Formula  Symmetry  System  measured  Functional  Remark  Result
LaScPt2Ge2  No. 164  -  -  r²SCAN  -  density of states within about 0.2 eV of the Fermi level 0.333 states/eV per atom
Y2NiGe6  No. 6  -  -  r²SCAN  -  density of states within about 0.4 eV of the Fermi level 0.254 states/eV per atom
Y5Ge3  No. 193  Ge-site Co, dopant: Co, 16.7%  -  v2-sregTM  -  density of states within about 0.4 eV of the Fermi level 0.724 states/eV per atom
RuCo4Cu9  No. 187  -  -  PBEsol+DMFT  doubtful: differences from other cells or methods may come from unequal k-meshes, smearings or other settings  largest lasting moment of a d shell in the paramagnet 0.961 μB; largest instantaneous moment of a d shell 1.620 μB
ordered Sc0.375In0.25Al0.375N  No. 156  neutral In vacancy (site 2 of 2), 48-atom supercell, referenced to the pure elements  -  LDA  doubtful: it includes the strain energy of another functional's geometry  formation energy 6.69 eV
C15 TaV2  Fd-3m  Ga substituting for V, 1 in 16  -  HSE06  doubtful: it includes the strain energy of another functional's geometry  substitution energy -1.15 eV
VMo2  No. 11  -  -  r²SCAN  -  volume 14.8 Å³/atom
Y5ScAl4  P4/mmm  (110) surface, 10.1 Å film  -  BEEF-vdW  -  computed band gap 0.00 eV
Nb3Ni2  No. 139  (110) facet, 4.5 Å thick layer  -  OFR2  doubtful: it includes the strain energy of another functional's geometry  surface energy 2.16 J/m2
YAu3  Pmmn  -  -  r²SCAN  -  lattice constant a 5.014 Å; lattice constant b 6.188 Å; lattice constant c 5.114 Å
CuPtSb  No. 216  (110) facet, 6.4 Å thick layer  -  r²SCAN  -  density of states within about 0.2 eV of the Fermi level 0.351 states/eV per atom
Nb4IrPd3Si4  No. 6  Si-site Ge (site 4 of 4), substituted fraction x = 1/8  -  r2SCAN+SOC  -  substitution energy 0.82 eV
MgZn4O5  R3m  N substituting for O (site 2 of 5), 1 in 20  Mg0.2Zn0.8O (wurtzite, P63mc): band gap = 3.58 eV (film, 300 K, UV-Vis transmittance and reflectance)  HSE06  -  computed widest gap near the Fermi level 2.160 eV; computed gap between filled and empty levels 0.000 eV
Mn5Rh  No. 189  (10-10) facet, 11.3 Å thick layer  -  HISS  -  computed band gap 0.00 eV
RbKAgP  No. 38  -  -  DD-RSH-CAM  -  computed widest gap near the Fermi level 2.221 eV; computed gap between filled and empty levels 2.221 eV
Ni4Cu3Al  No. 139  (100) facet, 9.0 Å thick layer  -  HSE12s  -  computed band gap 0.00 eV